Crystal & Symmetry & Functional & Result & experimental value \\
\hline
NbMnBe2 & R-3m, rhombohedral & PBEsol & bulk modulus 164 GPa & - \\
KSbS2 & C2/c, monoclinic & DD-RSH-CAM with spin-orbit coupling & calculated band gap 2.64 eV & band gap = 1.67 eV (polycrystal, 300 K, database entry flagged as not calculated) \\